PET-MAD-S 1.6 (machine-learned potential) run on Al2Se5 (I4/m), +2% uniaxial strain along [100] finished: average volume per atom = 25.8 A^3/atom
PET-OMAD-S (machine-learned potential) run on Ca2Ga3Zn (Cm) finished: formation energy = -0.51 eV per atom
DFT (r2SCAN) run on BaCuF4 (P4/mbm) finished: conduction-band effective mass = 2.87 mₑ
PET-OMAD-S (machine-learned potential) run on LuPtP (P-6m2), keeping the YPtP lattice (remark: without LO-TO splitting) finished: highest optical phonon frequency at Γ = 320 cm^-1
HSE03 run on BAl2P3 (Immm) finished: density of states within about 0.2 eV of the Fermi energy = 0.301 states/eV per atom
r²SCAN+SOC run on LuYBi2 (C2/m) finished: density of states within about 0.4 eV of the Fermi energy = 0.153 states/eV per atom
DFT (PBEsol) run on Y2CuGe (Amm2) finished: min. optical phonon freq. at Γ (imag. as negative) = 109.7 cm^-1
hybrid DFT (HSE06) run on Mg2Ru2O8ClF (Cm) (remark: doubtful: it relaxed to a cell whose proportions differ from the given one's by over 8%) finished: formation energy = -1.29 eV per atom
WC run on Ba3Y (P4/mmm) (remark: doubtful: it relaxed to a cell whose proportions differ from the given one's by over 8%) finished: density of states within about 0.2 eV of the Fermi energy = 1.190 states/eV per atom, average Fermi velocity = 2.940 10⁵ m/s
optB86b-vdW run on CaLa2ZrO6 (R3) finished: formation energy = -3.61 eV per atom
PET-MAD-S 1.6 (machine-learned potential) run on Sn2GeSi5 (P-42m) finished: Voigt–Reuss–Hill shear modulus = 39.60 GPa, Young's modulus E in the Hill approximation = 99.96 GPa, elastic constant C11 = 107.0 GPa, elastic constant C12 = 51.84 GPa, elastic constant C13 = 50.66 GPa, elastic constant C33 = 109.8 GPa
PET-OMAD-S (machine-learned potential) run on La6MoSe12 (R-3) finished: Voigt–Reuss–Hill shear modulus = 12.68 GPa, Young's modulus E in the Hill approximation = 33.60 GPa, elastic constant C11 = 56.73 GPa, elastic constant C12 = 30.97 GPa, elastic constant C13 = 20.60 GPa, elastic constant C33 = 38.95 GPa
hybrid DFT (HSE06) run on Sc6Bi2SbS3 (C2/m) finished: calculated energy gap = 0.00 eV
DFT (r2SCAN) run on Sn3PO4F3 (R3) finished: average volume per atom = 17.4 A^3/atom [experiment: volume = 17.34 Å³/atom (diffraction)]
hybrid DFT (HSE06) run on Sn2TaNbO7 (Cm), +3% strain along [001], no Poisson relaxation finished: calculated energy gap = 2.78 eV
N12 run on TaCuGaAl (Pmmm) finished: min. optical phonon freq. at Γ (imag. as negative) = 123.8 cm^-1
DFT (r2SCAN) run on CaY2TiO6 (R3) (remark: doubtful) finished: harmonic average of the effective mass of holes over crystal directions = 2.495 mₑ
CHGNet 0.3.0 (machine-learned potential) run on NaAgAl2S4 (I-4), (001) in-plane biaxial strain of +2% finished: min. optical phonon freq. at Γ (imag. as negative) = 35.26 cm^-1
DFT (PBEsol) run on Zn2HgAsI3 (Pm), (010) in-plane biaxial strain of +2.4% finished: average volume per atom = 34.7 A^3/atom
vdW-DF3-opt2 run on Cd2GeTe4 (I-4) finished: harmonic average of the effective mass of holes over crystal directions = 0.119 mₑ
DFT (PBEsol) run on V4Pt (R-3m) finished: min. optical phonon freq. at Γ (imag. as negative) = 151.8 cm^-1
MS1 run on Cs2NaCdF6 (Fm-3m) finished: calculated energy gap = 0.00 eV
DFT-LDA run on CuCNSe (P6_3mc) (remark: doubtful: it includes the strain energy of another functional's geometry) finished: formation energy = 0.29 eV per atom
DFT (PBEsol) run on polar orthorhombic zirconia finished: static k value = 26.2 [experiment: ZrO2 (phase not stated): static permittivity = 24 (approximate, gate dielectric)]
hybrid DFT (HSE06) run on Ti2RhPtAl2 (P-6m2) finished: B_0 = 174 GPa
PBEsol+D3(BJ) run on Ga2AlP3 (P3m1), (0001) in-plane biaxial strain of +2%, no out-of-plane cell relaxation finished: elastic strain energy = 10.68 meV/atom, mean biaxial stress (tension positive) = 4.157 GPa
PET-MAD-S 1.6 (machine-learned potential) run on Ba2N2Br (C2/c), -0.8% uniaxial strain parallel to [100] finished: average volume per atom = 25.2 A^3/atom
DFT (r2SCAN) run on Ag2Ga2S3Te (C2), (001) in-plane biaxial strain of +1.5% finished: min. optical phonon freq. at Γ (imag. as negative) = 29.40 cm^-1
hybrid DFT (HSE06) run on Ba2CuAgGe6 (Amm2) finished: formation energy = -0.34 eV per atom
PET-MAD-S 1.6 (machine-learned potential) run on ZrAuAg2 (Pmm2) (remark: doubtful: it relaxed to a cell whose proportions differ from the given one's by over 8%) finished: B_0 = 107 GPa
DFT (r2SCAN) run on La5NaS8 (I-4) (remark: without LO-TO splitting) finished: highest optical phonon frequency at Γ = 286 cm^-1
OFR2 run on ScInPbCl6 (P312) finished: formation energy = -1.63 eV per atom